Computed values

Calculations on MgScNi (101̄0) (P6̄2m) (18.2 Å thick film) with DFT-HSE06 yield a calculated electronic band gap of 0.00 eV. With DFT-PBEsol, we obtain for BiGaO₃ (Cm) a calculated electronic band gap of 2.03 eV. With DFT-HSE06, we obtain for a film, in (100) orientation, of VGeSb (around 7 Å in thickness, indices relative to the ordered structure's axes, outermost V exchanged for Nb) a calculated electronic band gap of 0.00 eV. Calculations on the (100) surface of BaSrCdPBi (Cmc21) (9.2 Å film) with vdW-DF-cx yield a calculated electronic band gap of 0.45 eV. With HISS, we obtain for MgB (112̄0) (R3̄m) (6.2 Å thick film) a calculated electronic band gap of 0.00 eV. With DFT-r2SCAN, we obtain for MgHf₅Ir₆ (001) (Immm) (6.5 Å thick film) a calculated electronic band gap of 0.00 eV. With HISS, we obtain for RbK₂NbO₄ (100) (I4̄2m) (5.9 Å thick film) a calculated electronic band gap of 5.17 eV. With HISS, we obtain for a 2D slab of Nb₂Se₃ (P3m1) (3 layers thick) a calculated electronic band gap of 0.00 eV. Experiment gives bulk Nb2Se3 (P21/m) a band gap of 0 eV (a metal, no gap). With PBEsol+SOC, we obtain for the (11-20) surface of β-USi2 (P6/mmm) (8.0 Å film) a calculated electronic band gap of 0.00 eV. With r²SCAN+rVV10, we obtain for HfRhNiSn (F4̄3m) a calculated electronic band gap of 0.00 eV. With DFT-HSE06, we obtain for CsAuSe₂S (001) (C2/c) (14.1 Å thick film) a calculated electronic band gap of 2.53 eV. Calculations on InGaAlAs₃ (P3m1) with DFT (LDA) yield a calculated electronic band gap of 0.00 eV.